## F2H5InN2 [Cm, no. 8]
HSE06+D3 results
volume: 9.3 Å³ per atom

## CCdO6Re [P-1, no. 2]
DFT (r2SCAN) results
volume: 17.2 Å³ per atom

## potassium tin fluoride (KSnF3) [R3c, no. 161]
r2SCAN+rVV10 results
volume: 18.8 Å³ per atom
experiment: KSnF3 (P-1): volume = 19.00 Å³/atom (293 K, diffraction)

## ThAlGe [P63/mmc]
DFT (PBEsol) results
volume: 21.8 Å³ per atom

## Sr2NbO4 [Pbam]
r2SCAN+rVV10 results
volume: 14.5 Å³ per atom

## hafnium technetium nickel antimonide (Hf3TcNi2Sb3) [I-4m2, no. 119]
DFT (r2SCAN) results
volume: 19.6 Å³ per atom

## Bi2I2Se3Si2 [P-3m1, no. 164]
r2SCAN+D4 results
volume: 30.6 Å³ per atom

## Ra-Pd-Hg compound RaPdHg [P-62m, no. 189]
DFT (r2SCAN) results
volume: 28.6 Å³ per atom